Simulation summary

Q: What does mBEEF give for Ba2 Ni1 O6 Pt1 [Fm-3m]?
A: The total magnetic moment per atom is 0.40 μB/atom.

Task: estimate the vdW-DF-cx result for Pt1 Se6 Ti1 V1 [Cm].
Answer: computed band gap Eg 0.00 eV

Q: What does PBEsol+DMFT give for Hf3 N6 V1 Zr2 [P3m1] (+1% biaxial strain in the (0001) plane)?
A: The computed band gap Eg is 0.00 eV.

Task: estimate the PBEsol result for RhCo3Ag [R3m].
Answer: DOS within ~0.2 eV of EF 1.091 states/eV per atom, spin polarisation in the vicinity of the Fermi level -50.02 % and max. atomic spin moment ms 1.792 Bohr magnetons

Q: What does PBEsol give for CaGa4O7 [C2/c] (+1.5% uniaxial strain along [010]) (remark: doubtful)?
A: The directionally averaged hole effective mass (harmonic mean) is 1.697 m₀.

Task: estimate the HSE06@PBE result for ordered CdSe0.25Te0.25S0.5 [Amm2].
Answer: computed minimum vertical band gap 1.060 eV

Task: estimate the PBEsol result for Pt4NiAl2Ru3 [Amm2].
Answer: atomic volume 13.7 Å3/atom

Task: estimate the HSE06 result for Ag2 Al1 Ba1 Mg1 [I-4m2].
Answer: computed band gap Eg 0.00 eV

Task: estimate the WC result for Ge1 Hf1 Pt1 [P-62m].
Answer: DOS within ~0.2 eV of EF 0.358 states/eV per atom

Task: estimate the LAK result for Fe1 O6 Pb2 Ti1 [Fm-3m].
Answer: total magnetic moment per atom 0.40 μB/atom

Task: estimate the r2SCAN result for Ba3 Fe2 Nb1 S9 [P-3m1] (at 0.5 GPa).
Answer: volumetric change -0.747 %

Task: estimate the AFQMC result for CsCl-type SrS (at 3 GPa).
Answer: bulk modulus B0 77 GPa
Measurements on SrS (Fm-3m) at ambient pressure find a bulk modulus of 58 GPa (powder).

Task: estimate the r2SCAN result for C2 Cr3 Hf4 N5 [R3m].
Answer: E_f -1.22 eV atom⁻¹

Q: What does SevenNet-0 (machine-learned potential) give for Br1 I5 K2 V1 [I4mm] (remark: doubtful: it relaxed to a cell whose proportions differ from the given one's by over 8%)?
A: The E_f is -1.09 eV atom⁻¹.

Task: estimate the MACE-MPA-0 (machine-learned potential) result for Nb2W5 [R-3m] (-1% biaxial strain in the (11-20) plane).
Answer: atomic volume 16.4 Å3/atom

Q: What does r2SCAN give for Au2 In2 Mg2 Sr1 [R-3m]?
A: The crystal density is 7.407 g cm⁻³, the average distance from each atom to its closest neighbor is 2.880 Å, the cell parameter a is 4.608 Å, the c-axis lattice parameter is 27.80 Å and the avg. NN distance at the In site (10 neighbors) is 3.145 Å.

Task: estimate the LDA result for C26H26S2 [P-1] (at 1 GPa) (remark: doubtful).
Answer: effective mass of electrons 2.84 m₀

Q: What does HSE06+D3(BJ) give for As1 At3 [R-3]?
A: The computed band gap Eg is 2.00 eV.

Task: estimate the HISS+SOC result for WCo2Zn [P4/mmm].
Answer: DOS within ~0.2 eV of EF 0.447 states/eV per atom and mean Fermi speed 6.271 10⁵ m/s

Q: What does LAK give for ordered Sn0.25Ge0.25Si0.5O2 [Pm] (on the lattice of TiGeSi2O8)?
A: The effective mass of electrons is 0.41 m₀.

Q: What does MACE-MPA-0 (machine-learned potential) give for Bi1 Na2 Rb1 [Pmmn]?
A: The atomic volume is 38.3 Å3/atom.

Task: estimate the vdW-DF2 result for Ag3 Ru1 Sc4 [P4/mmm].
Answer: E_f -0.43 eV atom⁻¹

Q: What does PET-OMAD-S (machine-learned potential) give for ordered Hg0.25Zn0.75Se0.75Te0.25 [R3m]?
A: The softest optical mode frequency at q = 0 (negative if unstable) is 23.94 1/cm.

Task: estimate the r2SCAN result for Fe1 K2 O6 Ru1 [R3m] (-1.5% uniaxial strain along [0001], other dimensions held).
Answer: DOS within ~0.2 eV of EF 0.163 states/eV per atom, spin polarisation in the vicinity of the Fermi level 14.31 %, max. atomic spin moment ms 1.702 Bohr magnetons, strain energy per atom 1.011 meV atom⁻¹ and uniaxial stress σ (positive in tension) -1.204 GPa

Q: What does AM05 give for Ca2 Cu1 Rh3 [R-3m] (remark: doubtful: it includes the strain energy of another functional's geometry)?
A: The E_f is -0.29 eV atom⁻¹.

Q: What does HSE06+D3(BJ) give for P1 S1 Sb1 [P4/nmm]?
A: The E_f is 0.06 eV atom⁻¹.

Q: What does r2SCAN give for a two-dimensional structure of Cr1 S4 Sb1 (remark: not the ground state)?
A: The work function is 6.53 eV.

Q: What does PBEsol give for Nb2 Ru1 [P-3m1]?
A: The E_f is -0.23 eV atom⁻¹.

Q: What does PBEsol give for InNbO4 [P2/c] (+2% biaxial strain in the (001) plane)?
A: The atomic volume is 12.3 Å3/atom.
When unstrained InNbO4 (P2/c) is measured, the volume is 11.96 Å³/atom (diffraction).

Q: What does PBEsol give for Br4 Na2 Zn1 [Cmmm] (+2% biaxial strain in the (001) plane, other dimensions held) (remark: doubtful)?
A: The directionally averaged hole effective mass (harmonic mean) is 1.146 m₀.

Task: estimate the MACE-MPA-0 (machine-learned potential) result for LiY2RuO6 [P21/c].
Answer: bulk modulus B0 120 GPa

Q: What does OFR2 give for Ag1 Ta3 [Pm-3n]?
A: The computed band gap Eg is 0.00 eV.